| Formula | Space group | Case | Functional | Remark | Result | experiment |
|---|---|---|---|---|---|---|
| MnTe | P6₃/mmc | As dopant on a Te site, 1 out of 16 | DFT (LDA) | - | length of lattice vector a 4.007 Å; unit-cell parameter c 5.266 Å; average distance from the dopant site to its 6 nearest neighbors 2.481 Å; relative change in volume per atom -0.162 % | - |
| ordered PtS₀.₅Se₁.₅ | P2/m | - | PET-OMat-S (machine-learned potential) | doubtful: it includes the strain energy of another functional's geometry | ΔH_f -0.36 eV/atom | - |
| melonite (NiTe₂) | - | (10-10) facet, slab thickness = 6.7 Å | DFT-PBEsol | - | workfunction 5.00 eV | NiTe2 (P-3m1): work function = 4.5 eV (single crystal, (0001) face, 300 K, low-energy cutoff in two-photon photoemission) |
| LaScNb₂O₈ | Cm | - | SevenNet-l3i5 (machine-learned potential) | - | Debye temperature from elastic constants 410.7 K | - |
| Co2GeSi | P21 | (100) surface, 8.9 Å film | DFT-r2SCAN | - | workfunction 4.57 eV | - |
| Ba₂Bi₂O₂Se₃(010) slab | C2/m | slab thickness = 8.3 Å | DFT-PBE | doubtful: it includes the strain energy of another functional's geometry | surface formation energy 0.50 J/m² | - |
| RuCoNiPt₂Al₅ | Amm2 | - | DFT-PBE | - | V/N 13.4 Å^3/atom | - |
| RhCuAl₄(100) slab | I422 | slab thickness = 11.9 Å | DFT-PBEsol | doubtful: it includes the strain energy of another functional's geometry | surface formation energy 1.92 J/m² | - |
| molybdenite (MoS₂) | P6₃/mmc | As dopant on a S site, 1 out of 16 | GFN1-xTB (tight binding) | doubtful: it relaxed to a cell whose proportions differ from the given one's by over 8% | theoretical maximum bandgap in the neighbourhood of the Fermi energy 0.640 eV; theoretical gap between the highest occupied and lowest unoccupied levels 0.000 eV | - |
| SnGe₂SSe₂ | P3m1 | - | DFT-PBE | - | theoretical maximum bandgap in the neighbourhood of the Fermi energy 0.234 eV; theoretical gap between the highest occupied and lowest unoccupied levels 0.234 eV | - |
| SnCdSeTe | R3m | neutral Sn on the Te site, calculated in a cell of 28 atoms | revPBE | - | electronic density of states near the Fermi level (within about 0.4 eV) 0.234 states/eV per atom | - |
| Al5P3As2 | R3m | (11-20) surface, 7.9 Å film | PET-OMat-S+D3(BJ) (machine-learned potential) | - | surface formation energy 1.04 J/m² | - |